rhombohedral graphite (C), free-standing 2D crystal, 1-layer-thick film by r²SCAN+rVV10 → WF 4.28 eV; vs experiment: C (graphene, P63/mmc): work function 4.34 eV (monolayer, film)